compound  space group  system  measured  functional  remark  result
Sn6C5Ge  P3m1  -  -  LDA  -  near-Fermi-level density of states (DOS, window half-width ≈ 0.4 eV) 0.169 states/eV per atom
Pb2ZrSnO6  Amm2  -  -  GGA-PBE  -  calculated energy gap 2.26 eV
AlCNi3  Pm-3m  -  -  MACE-MPA-0 (machine-learned potential)  -  incompressibility 185 GPa
ordered In0.5Al0.5N  Cm  +3% strain applied along the [100] axis  -  RPBE  -  CBM effective mass 0.14 m0
Mn2PBr  P-6m2  at the lattice parameters of Cu2PBr  -  rev-vdW-DF2  -  magnetization M 1.48 μ_B/atom
hexagonal close-packed rhenium  -  +3% (11-20) biaxial strain  -  EAM (force field)  -  wavenumber of the lowest-lying optical phonon at the Brillouin zone centre (negative if imaginary) 117.2 1/cm
InSbPAs  Pmm2  -  -  GGA-PBE  doubtful  average Fermi velocity 6.393 10⁵ m/s
wurtzite aluminium antimonide  P63mc  -1% (11-20) biaxial strain  -  GGA-PBEsol  -  wavenumber of the lowest-lying optical phonon at the Brillouin zone centre (negative if imaginary) 41.10 1/cm
w-aluminium nitride  -  -2.4% strain applied along the [11-20] axis  unstrained AlN (P63mc): volume 10.43 Å³/atom (diffraction)  MEAM (force field)  -  average volume per atom 10.4 Å^3/atom
CsBiO2  C2/c  at the lattice parameters of RbBiO2  -  r²SCAN  -  wavenumber of the lowest-lying optical phonon at the Brillouin zone centre (negative if imaginary) 48.33 1/cm
ordered Hf0.75Ti0.25S2  P2/m  -  -  PBE+D3(BJ)  -  average volume per atom 20.8 Å^3/atom
WPBr  P-6m2  -  -  r2SCAN+rVV10  -  near-Fermi-level density of states (DOS, window half-width ≈ 0.2 eV) 0.905 states/eV per atom
Si2GeO6  C2  -0.8% (010) biaxial strain  -  rigid-ion Morse (force field)  -  energy relative to the unstrained structure 0.483 meV per atom; mean in-plane normal stress in the tension-positive convention -0.700 GPa
Ba4FeNiO8  Pc  -  -  CHGNet 0.3.0 (machine-learned potential)  -  wavenumber of the lowest-lying optical phonon at the Brillouin zone centre (negative if imaginary) 35.79 1/cm
tungsten(IV) telluride  -  isolated sheet, uniaxially strained in-plane by +0.8%, normal to a shortest lattice vector  -  r²SCAN  -  conduction band minimum below the vacuum level 3.52 eV
ordered Zr0.5Ti0.5NI  Pmm2  -0.8% strain applied along the [100] axis  -  optB88-vdW  -  energy relative to the unstrained structure 0.700 meV per atom; σ (uniaxial, tension positive) -1.200 GPa
PbLaAlO4  I4mm  -  -  r²SCAN  without LO-TO splitting  maximum zone-center phonon frequency (no LO-TO splitting) 638 1/cm
SiGe7  P-43m  -1.5% biaxial strain in the (001) plane, other dimensions held  -  SevenNet-l3i5 (machine-learned potential)  -  energy relative to the unstrained structure 5.233 meV per atom; mean in-plane normal stress in the tension-positive convention -2.500 GPa
ordered PbHf0.5Ti0.5O3  Pmm2  (001) biaxial strain, ε_∥ = +1.6%, ε_⊥ = 0  -  r2SCANh  doubtful: the step to a band edge, which was taken from another method's bands, may not hold here  calculated energy gap 3.48 eV
chalcopyrite magnesium silicon diphosphide  -  -  a = 5.721 Å (chalcopyrite, 298 K), density 2.29 g/cm³ (chalcopyrite, from lattice constants)  GGA-PBE  -  length of lattice vector a 5.746 angstrom; lattice parameter c 10.25 angstrom; calculated density 2.244 g/cm^3; mean distance to the closest neighbouring atom 2.338 angstrom
silicon(IV) oxide  P6222  (10-10) biaxial strain, ε_∥ = +1.6%, ε_⊥ = 0  SiO2 (amorphous): electron mass 0.5 m_e (film, tunnelling effective mass, thermally grown thin oxide, Fowler-Nordheim tunnelling)  GLLB-SC  -  CBM effective mass 0.55 m0
SnSi5Ge5C  Pm  +2% strain applied along the [100] axis  -  r²SCAN  -  average volume per atom 20.6 Å^3/atom
ScBiSb2Se2Te4  -  isolated sheet, uniaxial strain ε_xx = -1.5%, x ∥ shortest lattice vector  -  GGA-PBE  -  calculated minimum vertical band gap 0.978 eV
EuIr3Ge7  R-3c  -  a = 7.884, c = 20.758 Å (X-ray powder diffraction)  PBE+U  -  length of lattice vector a 7.991 angstrom; lattice parameter c 21.08 angstrom